Computed values

Compound & Space group & System & measured & Method & Remark & Result \\
\hline
CdGeFe$_2$O$_5$ & P2$_1$/m & - & - & r²SCAN & - & largest spin moment on one atom 3.680 μB \\
rhodochrosite (manganous carbonate) & R-3c & biaxially strained by +2% in the (10-10) plane & unstrained MnCO3 (calcite, R-3c): ordered moment = 5 μB (for Mn) & SCAN & - & largest spin moment on one atom 4.574 μB \\
VSn3O8 & P2 & - & - & PBE+U & - & largest spin moment on one atom 1.002 μB \\
MgNiCr$_4$O$_8$ & F$\bar{4}$3m & +2.4% biaxial strain parallel to (111) & - & GGA-PBE & - & largest spin moment on one atom 2.795 μB \\
Sc$_2$BiFeO$_6$ & Cm & - & - & GGA-PBE & - & largest spin moment on one atom 3.934 μB \\
Rb$_3$MgMn$_2$F$_9$ & P6$_3$/mmc & - & - & r²SCAN & - & largest spin moment on one atom 4.610 μB \\
NiBrI & - & 2D sheet, keeping the NiClI lattice & - & PBE+U & - & largest spin moment on one atom 1.703 μB \\
MnFe$_2$Al & I4/mmm & +1% biaxial strain parallel to (100) & - & GGA-PBEsol & - & largest spin moment on one atom 2.191 μB; energy relative to the unstrained cell 3.264 meV/atom; mean in-plane stress, positive in tension 4.774 GPa \\
KCoF$_3$ & P4/mmm & uniaxial strain ε = +1.6% along [110] & unstrained KCoF3 (P4/mmm): ordered moment = 3.33 μB (powder, for Co, neutron diffraction) & GGA-PBEsol & - & largest spin moment on one atom 2.521 μB; energy relative to the unstrained cell 0.806 meV/atom; uniaxial stress, positive in tension 1.398 GPa \\
BaMnGa4O8 & Imm2 & - & - & PBE+U & - & largest spin moment on one atom 4.660 μB \\
AgCdCoF$_6$ & P$\bar{3}$1c & - & - & r²SCAN & - & largest spin moment on one atom 3.010 μB \\
VS$_2$ & - & 2D sheet & - & GGA-PBEsol & doubtful: the smearing may have much effect on the result & largest spin moment on one atom 0.819 μB \\
Ba$_3$CoGe$_5$O$_{14}$ & P321 & - & - & r²SCAN & - & largest spin moment on one atom 2.710 μB \\
Sr4CrMo2O12 & P1 & - & - & r²SCAN & - & largest spin moment on one atom 2.000 μB \\
PbMnSiO$_4$ & Pnma & - & - & r²SCAN & - & largest spin moment on one atom 4.560 μB \\
Tl$_2$VCS & P$\bar{6}$m2 & - & - & HSEsol & - & largest spin moment on one atom 1.163 μB \\